## Os$_2$GaP in P2$_1$, #4
MACE-MPA-0 (machine-learned potential) results
mean atomic volume: 14.2 Å³/atom

## cesium peroxide in Immm, #71
PET-OMat-S (machine-learned potential) results
mean atomic volume: 27.5 Å³/atom
observed: volume = 26.11 Å³/atom (diffraction)

## GaAl$_3$B$_2$N$_6$ in P3m1, #156
PET-MAD-S 1.6 (machine-learned potential) results
bulk modulus: 234 GPa

## Y$_3$Sc$_2$InN$_6$ in Cm, #8, -1% biaxial strain in the (001) plane
SevenNet-l3i5 (machine-learned potential) results
mean atomic volume: 13.3 Å³/atom